[hybrid DFT (HSE06)] CsCuS₆ (P1̄), r2SCAN+rVV10 optimized structure: computed Eg (direct) = 2.03 eV [experiment: band gap 2.2 eV]
[hybrid DFT (HSE06)] tetragonal KBH₄: computed Eg (direct) = 7.42 eV
[DD-r2SCANH with spin-orbit coupling] cubic BSb, based on the r2SCAN crystal structure: computed Eg (direct) = 3.05 eV
[DD-RSH-CAM with spin-orbit coupling] BaCu₂GeS₄ (P3₁21), based on the r2SCAN crystal structure: computed Eg (direct) = 3.13 eV [experiment: band gap 2.47 eV (powder)]